Calculated properties

## AlIn2GaP3Sb (Pm), +1.6% isotropic strain within the (001) plane
HSE06 hybrid DFT results
volume: 25.7 Å³ per atom

## In3Al4As4Bi3 (R3m), at 4 GPa
PET-OMat-S (machine-learned potential) results
volume: 28.0 Å³ per atom

## MoRu2Al6 (Fmmm)
r2SCAN meta-GGA results
volume: 14.2 Å³ per atom

## Ca2CoI6 (P-31m), at 1 GPa
rev-vdW-DF2 results
volume: 35.0 Å³ per atom

## Pb2MgSbBi (Cmc21)
PET-OMat-S (machine-learned potential) results
volume: 32.5 Å³ per atom

## Hf3RhFe2Al3 (P-62m)
r2SCAN meta-GGA results
volume: 15.8 Å³ per atom

## Fe3Pt4Cu (P4/mmm)
r2SCAN meta-GGA results
volume: 13.8 Å³ per atom

## CoAgCuAl5 (P3m1)
MACE-MPA-0 (machine-learned potential) results
volume: 15.1 Å³ per atom

## HfZr2PdNi3Sb4 (Pm), -1.6% isotropic strain within the (001) plane
DFT (PBEsol) results
volume: 18.5 Å³ per atom

## cinnabar-type mercury monoxide, +1.5% isotropic strain within the (10-10) plane
r2SCAN+D3(BJ) results
volume: 16.5 Å³ per atom
experimental value: unstrained HgO (Imm2): volume 16.13 Å³/atom (diffraction)

## Ta2NbMo3 (I4/mmm), -2.25% isotropic strain within the (001) plane
DFT (PBEsol) results
volume: 15.9 Å³ per atom

## RbCrF3 (C2/m)
HSE06 hybrid DFT results
volume: 18.7 Å³ per atom

## pyrite-type SiN2, -2.4% [001] uniaxial strain
r2SCAN meta-GGA results
volume: 7.2 Å³ per atom

## Sc5Ni (C2/m), at 2 GPa
r2SCAN meta-GGA results
volume: 21.2 Å³ per atom

## Ni2RhAl5 (Imm2)
r2SCAN meta-GGA results
volume: 13.1 Å³ per atom

## Ba2PtAl (R3m)
HISS results
volume: 39.0 Å³ per atom

## Y2ScGaN4 (Pmm2)
HSE06 hybrid DFT results
volume: 12.5 Å³ per atom

## ZnGa2S4 (P-3m1), at 2 GPa
SevenNet-0+D3(BJ) (machine-learned potential) results
volume: 19.1 Å³ per atom

## C4H16Cl6N2Pt (Immm)
HSE06+D3 results
volume: 13.5 Å³ per atom

## Mg2Sc2Cu (I4/mmm)
r2SCAN meta-GGA results
volume: 20.7 Å³ per atom

## Al4NAs3 (Amm2), at a pressure of 4 GPa
r2SCAN meta-GGA results
volume: 18.4 Å³ per atom

## In2Ga2PAs3 (F-43m)
DFT (PBEsol) results
volume: 24.8 Å³ per atom

## anticotunnite dilithium oxide, +1.5% isotropic strain within the (100) plane
DFT (PBEsol) results
volume: 7.8 Å³ per atom
experimental value: unstrained Li2O (Fm-3m): volume 8.19 Å³/atom (diffraction)

## Sb8S9 (R-3m)
r2SCAN+D3(BJ) results
volume: 25.2 Å³ per atom